{"compound": "BaGeOsO6", "space_group": "P312", "system": "neutral copper at an interstitial site (Cu(i)), 27-atom cell", "method": "PBE0", "theoretical widest gap in the density of states around EF [eV]": 1.225, "theoretical E_LUMO − E_HOMO [eV]": 1.225, "total spin magnetic moment of the cell [μ_B]": 3}
{"compound": "Li2HgBr4", "space_group": "P-42m", "system": "neutral lithium monovacancy (VLi), 28-atom cell", "method": "TPSSh", "theoretical widest gap in the density of states around EF [eV]": 2.632, "theoretical E_LUMO − E_HOMO [eV]": 0.000, "total spin magnetic moment of the cell [μ_B]": 1, "largest atomic spin magnetic moment [μ_B]": 0.142}
{"compound": "Zn5S2SeTe2", "space_group": "Cm", "system": "iodine at the sulfur position (IS) (site 1 of 2), 1 in 6", "method": "HSE06", "theoretical widest gap in the density of states around EF [eV]": 1.921, "theoretical E_LUMO − E_HOMO [eV]": 0.000}
{"compound": "InAlCl6", "system": "sulfur at the chlorine position (SCl) in a sheet, 1 in 24", "method": "HSE06", "theoretical widest gap in the density of states around EF [eV]": 2.410, "theoretical E_LUMO − E_HOMO [eV]": 2.410, "total spin magnetic moment of the cell [μ_B]": 1, "largest atomic spin magnetic moment [μ_B]": 0.672}
{"compound": "wolframite-type NiMoO4", "system": "gallium at the nickel position (GaNi), 1 in 4", "method": "HSE06", "remark": "not the ground state", "theoretical widest gap in the density of states around EF [eV]": 2.152, "theoretical E_LUMO − E_HOMO [eV]": 0.263, "total spin magnetic moment of the cell [μ_B]": 5, "largest atomic spin magnetic moment [μ_B]": 1.726, "experimental value": "undoped NiMoO4 (P2/c): band gap 1.7 eV (polycrystal, 295 K, optical reflectance edge)"}
{"compound": "SnSi2", "space_group": "P2/m", "system": "neutral silicon-on-tin antisite defect (SiSn) (next to 2 Si and 2 Sn), 24-atom cell", "method": "MS-PBEl", "theoretical widest gap in the density of states around EF [eV]": 0.428, "theoretical E_LUMO − E_HOMO [eV]": 0.428}
{"compound": "Ga2BN3", "space_group": "Imm2", "method": "HSE06", "theoretical widest gap in the density of states around EF [eV]": 4.101, "theoretical E_LUMO − E_HOMO [eV]": 4.101}
{"compound": "GaAl2N3", "space_group": "I-4m2", "method": "HISS", "theoretical widest gap in the density of states around EF [eV]": 5.163, "theoretical E_LUMO − E_HOMO [eV]": 5.163, "experimental value": "GaAl2N3 (alloy, P63mc): band gap 4.87 eV (film, optical transmittance and reflectance)"}
{"compound": "HfSnPtSe6", "system": "neutral selenium-on-platinum antisite defect (SePt) in a sheet, 36-atom cell", "method": "HSE06", "theoretical widest gap in the density of states around EF [eV]": 1.509, "theoretical E_LUMO − E_HOMO [eV]": 1.509}
{"compound": "In2AlPAs2", "space_group": "P3m1", "method": "HSE06", "theoretical widest gap in the density of states around EF [eV]": 1.180, "theoretical E_LUMO − E_HOMO [eV]": 1.180}
{"compound": "KTcO3", "space_group": "P21/m", "method": "HISS+SOC", "theoretical widest gap in the density of states around EF [eV]": 3.518, "theoretical E_LUMO − E_HOMO [eV]": 3.518}
{"compound": "BeCd3Zn2Te6", "space_group": "P1", "method": "HSE06", "theoretical widest gap in the density of states around EF [eV]": 1.972, "theoretical E_LUMO − E_HOMO [eV]": 1.972}